crystal	symmetry	system	functional	remark	result	measured
Ti6AlSiC4	P-6m2, no. 187	-	DFT (PBEsol)	-	cell volume per atom 12 Å3/atom	-
rock-salt calcia	Fm-3m, no. 225	at 0.5 GPa	DFT (PBE)	-	electron effective mass 0.57 mₑ	CaO (phase not stated) at ambient pressure: electron mass 0.68 m_e (700 to 800 K, polaron, Hall mobility)
CdZnBr4	-	sheet	HSE06 hybrid DFT	-	calculated min. direct gap 4.543 eV	-
β-strontium dibromide	-	-	DFT (PBEsol)	-	calculated min. direct gap 4.331 eV	-
copper thiogallate	R-3m, no. 166	-	DFT (PBEsol)	without LO-TO splitting	top zone-centre optical mode 281 cm⁻¹	CuGaS2 (chalcopyrite, I-42d): highest zone-centre phonon 372 cm⁻¹ (Raman spectroscopy)
Cs2ClBr	R-3m, no. 166	-	r2SCAN meta-GGA	-	lowest ω_opt(Γ) (< 0 if imaginary) 47.71 cm⁻¹; average electronic part of the relative permittivity 2.389	-
Ge2As2Te5	P-3m1, no. 164	+3% uniaxial strain along [11-20], other dimensions held	rev-vdW-DF2	doubtful: the gap is so narrow that the bands may be inverted	electron effective mass 0.09 mₑ	-
InY3Al2N6	P3m1, no. 156	-	BLYP	-	calculated min. direct gap 1.515 eV	-